Calculated properties

[DFT (PBEsol)] O2Si in P-4: calculated direct gap Eg^dir = 5.69 eV [observed: O2Si (P42/mnm): optical gap = 8.75 eV (single crystal, 290 K, optical absorption threshold)]
[r2SCAN meta-GGA] CaCo2NiO6 in Cm: shear modulus = 67 GPa, tensile modulus = 171 GPa